Computed values

Q: What does DFT (PBE) give for rhombohedral AlInS3 [R32, no. 155]?
A: The elastic Debye temperature is 358.7 K.

Task: estimate the GFN1-xTB (tight binding) result for monoclinic InGa3As3Sb [Cm, no. 8].
Answer: elastic Debye temperature 235.1 K

Q: What does PET-OMat-S (machine-learned potential) give for monoclinic AlGa5As6 [Cm, no. 8]?
A: The elastic Debye temperature is 324.6 K.

Q: What does PBE+D4 give for tetragonal In3P2As [I-4m2, no. 119]?
A: The elastic Debye temperature is 268.6 K.

Q: What does DFT-LDA give for trigonal Ga2PAs [P3m1, no. 156]?
A: The elastic Debye temperature is 383.8 K.

Task: estimate the DFT (PBE) result for SnNbGe2 [P-4m2].
Answer: elastic Debye temperature 115.4 K

Task: estimate the DFT-LDA result for tetragonal InTiN2 [P4/mmm, no. 123] (at the lattice parameters of HfTiN2).
Answer: elastic Debye temperature 642.7 K

Task: estimate the DFT (PBEsol) result for cubic PbTiO3 [Pm-3m] (started as Pm-3m).
Answer: elastic Debye temperature 497.5 K
In the lab, PbTiO3 (P4mm) shows a Debye temperature of 337 K (polycrystal, calorimetric, specific heat).

Q: What does DFT (r2SCAN) give for rhombohedral AlSc2N3 [R3, no. 146]?
A: The elastic Debye temperature is 617.6 K.

Task: estimate the SCAN result for wurtzite AlAs.
Answer: elastic Debye temperature 401.8 K
When AlAs (sphalerite, F-43m) is measured, the Debye temperature is 417 K.

Q: What does DFT (PBE) give for trigonal ZnCdS2 [P3m1, no. 156]?
A: The elastic Debye temperature is 266.2 K.

Q: What does DFT (r2SCAN) give for rhombohedral GaInPSb [R3m, no. 160]?
A: The elastic Debye temperature is 284.4 K.

Task: estimate the PET-MAD-S 1.6 (machine-learned potential) result for monoclinic AlGa5N6 [Cm, no. 8].
Answer: elastic Debye temperature 658.8 K

Q: What does DFT-LDA give for orthorhombic AlTlPAs [Pmm2, no. 25]?
A: The elastic Debye temperature is 272.5 K.

Task: estimate the DFT (PBEsol) result for rock-salt CrN [Fm-3m] (remark: not the ground state).
Answer: elastic Debye temperature 621.8 K

Task: estimate the MACE-MPA-0 (machine-learned potential) result for orthorhombic Sn3C2Ge [Imm2, no. 44].
Answer: elastic Debye temperature 290.3 K

Q: What does DFT (PBE) give for trigonal Al3YLa2O9 [P-3m1, no. 164]?
A: The elastic Debye temperature is 659.3 K.

Q: What does DFT (PBEsol) give for orthorhombic Al3PSb2 [Imm2, no. 44] (at the lattice parameters of Ga3PSb2)?
A: The elastic Debye temperature is 330.6 K.

Q: What does DFT (PBEsol) give for HgCd4S5 [R3m]?
A: The elastic Debye temperature is 204.7 K.

Q: What does PET-OMAD-S (machine-learned potential) give for In2GaAl4Sb7 [Imm2]?
A: The elastic Debye temperature is 239.2 K.

Task: estimate the DFT (PBEsol) result for tetragonal TaNbC2 [P4/mmm, no. 123] (at the lattice parameters of ZrTaC2).
Answer: elastic Debye temperature 613.1 K

Task: estimate the DFT (r2SCAN) result for tetragonal AlHf [P4/mmm, no. 123].
Answer: elastic Debye temperature 345.4 K

Q: What does DFT (PBEsol) give for GeSi3 [P3m1]?
A: The elastic Debye temperature is 518.5 K.

Q: What does PET-OMat-S (machine-learned potential) give for hcp Mg [P63/mmc, no. 194]?
A: The elastic Debye temperature is 387.9 K.
Experimentally, it has a Debye temperature of 330 K (average value).